Compound; Space group; Case; Theory; Remark; Atomic volume [Å³/atom]; experimental value
V3TiC2Ge2; P3m1; -; hybrid DFT (HSE06); -; 11.9; -
hafnium zirconium iridium arsenide (HfZrIr2As2); P-4m2; -; DFT-PBEsol; -; 18.7; -
Ba2SrCaC4O12; Pm; -; hybrid DFT (HSE06); -; 14.2; -
CdHg4Zn3S8; R3m; -; DFT-PBEsol; -; 22.9; -
titanium zinc indium carbide (Ti4ZnInC2); P-6m2; -; rVV10+U; -; 15.1; -
ordered Ba0.5Sr0.5F; R-3m; biaxial ε_∥ = +1.5%, (0001) plane; HSE12s; -; 28.9; -
CuSiO3 (copper metasilicate); Pmma; ε_[010] = +3%, uniaxial; HSE06+D3(BJ); not the ground state; 11.4; unstrained CuSiO3 (R-3): volume 15.50 Å³/atom (diffraction)
intermetallic CoNi2Cu; R-3m; -; EAM (force field); -; 11.2; -
BeSnPAs; I212121; -; DFT-PBEsol; -; 20.7; -
RbInS2; R-3m; -; DFT-PBEsol; -; 24.8; RbInS2 (C2/c): volume 29.33 Å³/atom (diffraction)
lithium barium silver phosphide (LiBa2AgP2); P-6m2; -; DFT (r2SCAN); -; 25.8; -
TaNbSi3C5; P3m1; pressurized to 1.5 GPa; hybrid DFT (HSE06); -; 11.8; -
intermetallic MoPt2Cu; P4/mmm; -; PET-OMat-S (machine-learned potential); -; 14.6; -
tantalum tungsten silicide (TaWSi2); Amm2; -; HSE03; -; 14.7; -
Be2Cd2ZnHgS6; Cm; -; DFT (r2SCAN); -; 20.6; -
2H-niobium disulfide; P63/mmc; biaxial ε_∥ = -1.2%, (0001) plane; r2SCAN+rVV10; -; 19.1; -
SiC (silicon carbide); Imm2; -; DFT (LDA); -; 10.6; SiC (R3m): volume 10.33 Å³/atom (diffraction)
intermetallic CaAgAuIn; F-43m; -; hybrid DFT (HSE06); -; 21.7; -
Cu2Sc2STe3; C2; biaxial ε_∥ = +1%, (100) plane; r2SCAN+D3(BJ); -; 23.1; -
rubidium iridium selenide (RbIrSe2); P-3m1; -; PET-OMat-S (machine-learned potential); -; 25.1; -
intermetallic NbV2; I41/amd; -; PET-OMat-S (machine-learned potential); -; 15.3; -
ordered AlAs0.4P0.6; R3m; biaxial ε_∥ = +1.5%, (0001) plane; hybrid DFT (HSE06); -; 21.9; -
MgCd3S2Se2; R3m; -; HISS; -; 20.8; -
platinum germanide (Pt2Ge); P63/mmc; -; WC; -; 15.4; -
Mo3SSe2Te3; P3m1; -; rVV10; -; 23.4; -
beryllium cadmium zinc selenide (Be2CdZnSe4); R3m; -; DFT-PBEsol; -; 20.8; -
LiTaN2; R-3m; -; DFT-PBEsol; -; 10.2; -
CsKSeS; P3m1; -; SCAN; -; 37.8; -
rocksalt indium monoselenide; Fm-3m; -; vdW-DF3-opt2; -; 25.2; -
RbCsGaF5; Pmmm; -; DFT (LDA); -; 18.7; -
intermetallic MoPd5; P-62m; -; PET-OMAD-S (machine-learned potential); -; 14.5; -
Ti2N; Cmcm; -; DFT-PBEsol; -; 11.9; Ti2N (I41/amd): volume 12.58 Å³/atom (diffraction)